Computed values

We ran r2SCAN on orthorhombic Rb2SeO4 (Pnma, #62) and found that its bulk modulus K is 27 GPa.
We ran r2SCAN on cubic CuMn4AlSe8 (F-43m, #216) and found that its bulk modulus K is 71 GPa.
We ran r2SCAN on cubic SrY2O4 (Fd-3m, #227) and found that its bulk modulus K is 116 GPa.
When TmCrO4 (I4122) is calculated with r2SCAN+U, the bulk modulus K is 150 GPa.
We ran r2SCAN on monoclinic Pd8Si2As (C2/m, #12) and found that its bulk modulus K is 170 GPa.
We ran r2SCAN+rVV10 on rhombohedral AlGeTe (R-3m, #166) and found that its bulk modulus K is 32 GPa.
We ran r2SCAN on Sr2Rh4InAs3 (P-4m2) and found that its bulk modulus K is 116 GPa.
When tetragonal LaSbO (I4/mmm, #139) is calculated with r2SCAN, the bulk modulus K is 78 GPa.
We ran r2SCAN+rVV10 on tetragonal ordered Sr0.5Ca0.5S (P4/nmm, #129) and found that its bulk modulus K is 58 GPa.
When Y8SiTe3Se3 (R-3m) is calculated with r2SCAN+rVV10, the bulk modulus K is 65 GPa.
When orthorhombic Zr3Pd3ZnIn2 (Amm2, #38) is calculated with r2SCAN, the bulk modulus K is 134 GPa.
When NdFe2Ge2 (I4/mmm) is calculated with r2SCAN, the bulk modulus K is 107 GPa.
When Hf4NiCu (P4/mmm) is calculated with r2SCAN, the bulk modulus K is 131 GPa.
We ran r2SCAN on rhombohedral Sc3Zr3TiN8 (R-3m, #166) and found that its bulk modulus K is 218 GPa.
We ran r2SCAN+U on monoclinic KMnF4·H2O (C2/c, #15) and found that its bulk modulus K is 27 GPa.
We ran r2SCAN+rVV10 on monoclinic Cs2GeSe3 (C2/m, #12) and found that its bulk modulus K is 15 GPa.
We ran r2SCAN on Ni3Sn-type La3Al (P63/mmc) and found that its bulk modulus K is 39 GPa.
As measured, CaCuO2 (P4/mmm) has a bulk modulus of 96 GPa. We ran r2SCAN on infinite-layer CaCuO2 and found that its bulk modulus K is 137 GPa.
When Y3Mg3RhPdCu (P-6) is calculated with r2SCAN, the bulk modulus K is 74 GPa.
When monoclinic YMg11Ag (C2/m, #12) is calculated with r2SCAN, the bulk modulus K is 45 GPa.
We ran r2SCAN on cubic Nb3Co6Si2 (Im-3m, #229) and found that its bulk modulus K is 204 GPa.
When orthorhombic Ca4PdAg3 (Pmm2, #25) is calculated with r2SCAN, the bulk modulus K is 42 GPa.
When Mg4P6N12S (I-43m) is calculated with r2SCAN, the bulk modulus K is 153 GPa.
We ran r2SCAN+U+rVV10 on triclinic Ge2MoF8 (P-1, #2) and found that its bulk modulus K is 24 GPa.
We ran r2SCAN on tetragonal Y2Ir4AlGe3 (P-4m2, #115) and found that its bulk modulus K is 172 GPa.
When DyCr2Si2 (I4/mmm) is calculated with r2SCAN, the bulk modulus K is 103 GPa.
When rhombohedral NiMnCr2O6 (R3, #146) is calculated with r2SCAN+U, the bulk modulus K is 224 GPa.
We ran r2SCAN on tetragonal HfNb5Mo4 (P4/mmm, #123) and found that its bulk modulus K is 193 GPa.
When monoclinic La2AlN3 (C2/c, #15) is calculated with r2SCAN, the bulk modulus K is 134 GPa.
We ran r2SCAN on triclinic KZn2(HPO4)(PO4) (P-1, #2) and found that its bulk modulus K is 45 GPa.
When orthorhombic SrPt5Al2 (Immm, #71) is calculated with r2SCAN, the bulk modulus K is 146 GPa.
When rhombohedral Pd4Al3Si (R3, #146) is calculated with r2SCAN, the bulk modulus K is 170 GPa.